Simulation summary

- Co-Pd-Ni compound Co2Pd3Ni3 in Pmmm, no. 47: SevenNet-l3i5 (machine-learned potential) formation energy 0.05 eV atom⁻¹
- sodium terbium telluride (NaTbTe2) in R-3m, no. 166: PBE0-1/3 largest on-site spin moment 5.929 μ_B
- AlN in Fm-3m, -1% uniaxial strain along [110]: hybrid DFT (HSE06) calculated bandgap energy 6.08 eV [experimental value: unstrained AlN (wurtzite, P63mc): band gap = 6.02 eV (298 K)]
- Ga2Al2B3P7 in R3m, no. 160: DFT (PBEsol) m_e* 0.43 mₑ
- W in Pm-3n, no. 223: DFT (PBEsol) cell parameter a 5.032 Å, ρ 19.16 g/cm3, mean NN distance 2.590 Å [experimental value: a = 5.083 Å (diffraction), density = 19.1 g/cm³ (β (A15, Cr3Si type), pycnometric)]
- Mn-Co-Fe compound MnCo2Fe9 in P4/mmm, no. 123: PET-OMat-S (machine-learned potential) G_VRH 77.39 GPa, Hill-averaged Young's modulus 135.3 GPa, single-crystal elastic constant C11 65.70 GPa, single-crystal elastic constant C12 10.47 GPa, single-crystal elastic constant C13 24.75 GPa, single-crystal elastic constant C33 78.73 GPa
- lead telluride (PbTe) in P6_3/mmc, no. 194, +2% uniaxial strain along [0001], other dimensions held: WC elastic strain energy 3.048 meV atom⁻¹, uniaxial tensile stress (negative in compression) 1.472 GPa, median energy of optical excitations 2.137 eV
- trirutile Ta2VO6: hybrid DFT (HSE06) (remark: not the ground state) calculated bandgap energy 1.37 eV
- Ir-Ag-Cu compound Ir3AgCu2 in P3m1, no. 156: DFT (PBEsol) calculated bandgap energy 0.00 eV
- Nb3ZrSi2Sn2 in P-6m2, no. 187: hybrid DFT (HSE06) volume per atom 19.5 Å3/atom
- Ti6C3S2 in C2/m, +2% biaxial strain in the (100) plane: HSEsol volume per atom 13.0 Å3/atom
- Sr2Zn3Ga4Pb in P-4m2: MS2 DOS within ~0.2 eV of E_F 0.334 states/eV per atom
- Mg4SSe2Te in C2, no. 5: N12 median energy of optical excitations 5.958 eV, ΔE relative to the I-42m configuration 6.065 meV atom⁻¹
- Ti-Au compound TiAu8 in I4/mmm, no. 139: MACE-MPA-0 (machine-learned potential) G_VRH 23.05 GPa, Hill-averaged Young's modulus 65.31 GPa, single-crystal elastic constant C11 153.8 GPa, single-crystal elastic constant C12 111.9 GPa, single-crystal elastic constant C13 123.4 GPa, single-crystal elastic constant C33 150.4 GPa
- C5H3I2N in Fmm2: r2SCAN+rVV10 volume per atom 15.8 Å3/atom [experimental value: volume = 16.30 Å³/atom (148 K, diffraction)]
- cesium potassium arsenide (CsK5As2) in P3m1, no. 156: PET-OMAD-S (machine-learned potential) single-crystal elastic constant C44 6.14 GPa, ν_H 0.271, longitudinal wave velocity of the polycrystalline aggregate 2.945 km/s, transverse elastic wave velocity in the polycrystal 1.651 km/s, Debye temperature derived from elastic moduli 162.6 K
- cadmium mercury sulfide (Cd3Hg2S5) in Imm2, no. 44, +1.5% biaxial strain in the (001) plane, other dimensions held: DFT-LDA calculated bandgap energy 0.23 eV
- magnesium carbide (MgC2) in C2/m, no. 12: HSE06+BSE E_B of the lowest-lying direct exciton 0.871 eV, E_opt (first bright exciton) 4.303 eV, refractive index n at 589 nm with electron-hole interaction 2.241
- L10 TiIr, -1.6% uniaxial strain along [110]: DFT (PBEsol) volume per atom 14.5 Å3/atom [experimental value: unstrained TiIr (P4/mmm): volume = 15.21 Å³/atom (diffraction)]
- Mg6S3SeTe2 in Cm: hybrid DFT (HSE06) calculated lowest direct band-gap energy E_dir 2.682 eV
- Ta8Nb3 in C2/m, at 4.5 GPa: DFT (r2SCAN) DOS within ~0.4 eV of E_F 1.265 states/eV per atom
- V-Al compound V5Al4 in I4/mmm, no. 139, +1% biaxial strain in the (110) plane: MVS DOS within ~0.2 eV of E_F 0.544 states/eV per atom
- lead gallium tantalum oxide (Pb4GaTaO8) in Cmmm, no. 65: PET-MAD-S 1.6 (machine-learned potential) volume per atom 14.3 Å3/atom
- C3ClN in P21/m, at 3 GPa: rev-vdW-DF2 reciprocal of the direction-averaged inverse hole effective mass 1.075 mₑ